monoclinic CuP₂ [P2₁/c, No. 14]; PBE+D3; lattice parameter a: 5.744 angstrom; cell parameter along the b axis: 4.752 angstrom; c lattice constant: 7.420 angstrom; lattice parameter β: 113.01 °; vs lab value: a = 5.8, b = 4.806, c = 7.526 Å (X-ray diffraction, on the paper's own axes)
Heusler Pd₂TiSn [Fm-3m, No. 225]; HSE06; lattice parameter a: 6.406 angstrom; vs lab value: a = 6.335 Å (cubic MnCu2Al-type full Heusler, 300 K, powder XRD)